| Crystal | Space group | Case | Functional | Remark | Result | experiment |
|---|---|---|---|---|---|---|
| LuPdIn | P-62m | (0001) plane strained biaxially by +1% | PET-MAD-S 1.6 (machine-learned potential) | - | volume per atom 21 Å³/atom | - |
| 4H-Ge | - | shear strain of +3.38% between the [1-100] and [0001] directions | Tersoff (force field) | - | total energy per atom referenced to zero strain 4.304 meV atom⁻¹; shear stress 1.792 GPa | - |
| dyscrasite (Ag3Sb) | Pmm2 | - | PBEsol | - | volume per atom 19 Å³/atom | volume 18.69 Å³/atom (diffraction) |
| Nd2PdO4 | I4/mmm | - | SevenNet-0 (machine-learned potential) | - | volume per atom 15 Å³/atom | - |
| Cs3TiF7 | P4/mbm | under biaxial strain of +2.4% in the (001) plane, other dimensions fixed | PBE | doubtful | m_h* (harmonic average over directions) 3.629 m₀ | - |
| W | - | - | PBE | - | volume per atom 16 Å³/atom | volume 15.85 Å³/atom (diffraction) |
| PbZrO3 | Amm2 | - | MS2 | doubtful: it includes the strain energy of another functional's geometry | ΔE_f -2.6 eV/atom | - |
| post-perovskite CaIrO3 | - | (001) plane strained biaxially by +1.6% | PBE | - | magnetic moment 0.0 μB/atom | unstrained CaIrO3 (Cmcm): saturation moment per atom 0.008 μB (polycrystal, 5 K, SQUID magnetometry) |